formula; symmetry; system; functional; result; experiment
Ir8Fe3; C2/m, #12; (3 1 -2) surface plane; r²SCAN; γ_surf 2.34 J/m2; -
In4Pb3O12; P-1, #2; -; r²SCAN+rVV10, harmonic; "lowest Γ-point optical phonon frequency (r2SCAN, negative if imaginary) 59 cm^-1; max. phonon frequency at q = 0 (r2SCAN, without NAC) 642 cm^-1; lowest cell-doubling phonon frequency (r2SCAN, negative if imaginary) 33 cm^-1; r2SCAN most negative phonon frequency (0 if no imaginary modes) 0 cm^-1; ω_max (r2SCAN) 646 cm^-1; ⟨ω_ph⟩ (r2SCAN) 316 cm^-1"; -
GdCoGa2; Cmmm; -; r²SCAN; volume per atom 18.2 Å³ per atom; -
BiSbSe3; Pnma, #62; -; AMSET (on r²SCAN's bands); "μ_e in the photovoltaic cell 43.9 cm²/(V s); μ_h in the photovoltaic cell 8.0 cm²/(V s)"; -
Zn2OS; I-42d, #122; -; r²SCAN; "mass per unit volume 4.88 g/cm³; formation energy with respect to competing phases 65 meV/atom; cohesive energy 3.43 eV per atom"; -
In2SrP2; P63/mmc, #194; -; r²SCAN+rVV10; volume per atom 26.1 Å³ per atom; volume 25.86 Å³/atom (90 K, diffraction)
Pb2Ti3O8; C2/m; -; r²SCAN+U; ΔE_f -2.71 eV per atom; -
Ga2SiTe; I-42d, #122; -; HSE06, with r²SCAN's spin-orbit correction; theoretical energy gap of the cell's light-absorbing material 1.27 eV; -